Os2SiTi (Fm-3m)
functional: r²SCAN
mean atomic volume: 13.5 Å^3/atom

Cd2PSb3Sn2 (C2)
functional: PET-OMat-S (machine-learned potential)
mean atomic volume: 33.5 Å^3/atom

Al3Si2 (R-3m)
functional: LDA
mean atomic volume: 15.0 Å^3/atom

Al4NSb3 (I-42m)
functional: r2SCAN-L
mean atomic volume: 22.8 Å^3/atom

CsHgInF6 (P312)
functional: r²SCAN
mean atomic volume: 21.5 Å^3/atom

CdTi2 (I4/mmm)
functional: BEEF-vdW
mean atomic volume: 18.6 Å^3/atom
measured: volume 18.36 Å³/atom (diffraction)

Pt2Mo-type Ni2V (Immm)
functional: PBEsol
mean atomic volume: 11.0 Å^3/atom
measured: volume 11.57 Å³/atom (diffraction)

Mg3SeTe3Zn (R3m)
functional: PET-OMAD-S (machine-learned potential)
mean atomic volume: 30.1 Å^3/atom

AsIn6NP4 (P3m1), at 0.5 GPa
functional: optPBE-vdW
mean atomic volume: 25.3 Å^3/atom

CdHg4Se3Te2 (Imm2), +1.6% biaxial strain in the (001) plane
functional: SOGGA
mean atomic volume: 30.9 Å^3/atom

Hg4S3Se (Cm)
functional: HSE06
mean atomic volume: 26.8 Å^3/atom

Be4O3S (Amm2), +2% (001) biaxial strain
functional: r2SCAN+D3(BJ)
mean atomic volume: 9.0 Å^3/atom

LiZnInSe3 (P1)
functional: PBEsol
mean atomic volume: 24.5 Å^3/atom

PbSiSnSr2 (Pm), -1.2% (010) biaxial strain
functional: HSE06
mean atomic volume: 30.9 Å^3/atom

Bi6CaPt5 (R32)
functional: r²SCAN
mean atomic volume: 24.6 Å^3/atom

Ag4Ga2SiSnSr2 (C2)
functional: HSE06
mean atomic volume: 22.8 Å^3/atom